GGA-PBEsol predicts that hexagonal PdTiN2 (space group No. 194) (on the lattice of CuTiN2) has a D(E) averaged from about 0.2 eV below to about 0.2 eV above E_F of 0.512 states/eV per atom. GGA-PBE predicts that Al4GeSiS10 (space group Pmn21) (+1.6% biaxial strain in the (001) plane) has a length of lattice vector a of 7.294 Å, a unit-cell parameter b of 10.13 Å, a lattice parameter c of 9.690 Å, a D_calc of 2.455 g/cm3, an average distance from each atom to its closest neighbor of 2.235 Å and a minimum first-shell distance around Al of 2.248 Å. PBEsol+D4 gives t-Te (-4.5% uniaxial strain along [1-100]) a volume of 30 A^3/atom. Experiment gives unstrained Te (P3121) a volume of 34.00 Å³/atom (diffraction). GGA-PBE gives Y3Ni13B2 (space group P6/mmm) (+0.5% biaxial strain in the (0001) plane) a net spin moment of 0.1 Bohr magnetons per atom. As measured, unstrained Y3Ni13B2 (phase not stated) has a saturation moment per atom of 0.0139 μB (5 K, in 5 T, weak ferromagnetism). GGA-PBE gives monoclinic Pt5Ni3Ge2Si6 (space group No. 6) (-1.2% uniaxial strain along [100]) a longest Pt bond length in the first coordination shell of 2.954 Å and a mean transverse strain ε_trans of 0.433 %. DFT-LDA gives Mn2P2O7 (space group P21/c) (+0.8% biaxial strain in the (001) plane) (remark: not the ground state) an electron effective mass m* of 2.93 m₀. r²SCAN gives monoclinic ordered Sn0.2Si0.1Ge0.7C (space group No. 5) a hole conductivity effective mass (directional harmonic mean) of 0.351 m₀. rev-vdW-DF2 predicts that trigonal TaMoSe3Te (space group No. 156) (-0.5% uniaxial strain along [1-100]) has a mean transverse strain ε_trans of 0.106 %. GGA-PBEsol predicts that monoclinic WO3 (space group No. 14) (+1.2% biaxial strain in the (100) plane) has a total energy per atom referenced to zero strain of 0.806 meV/atom and an average of the two in-plane principal stresses (tension taken as positive) of 1.286 GPa. r²SCAN gives trigonal CdSnSeTe (space group No. 156) (remark: doubtful: it includes the strain energy of another functional's geometry) a ΔE_f of -0.4 eV/atom. HSE06@PBE gives InGaO3 (space group R-3) (at 16 GPa) a calculated direct gap E_g,dir of 4.112 eV. As measured, InGaO3 (β-Ga2O3 type, C2/m) at ambient pressure has a band gap of 3.3 eV (approximate). WC gives AuAg (space group P-6m2) a ΔE_f of 0.0 eV/atom. Measurements on Ag0.5Au0.5 (alloy, Fm-3m) find a formation enthalpy of -0.95 kcal/mol, or -0.0412 eV/atom (solid solution).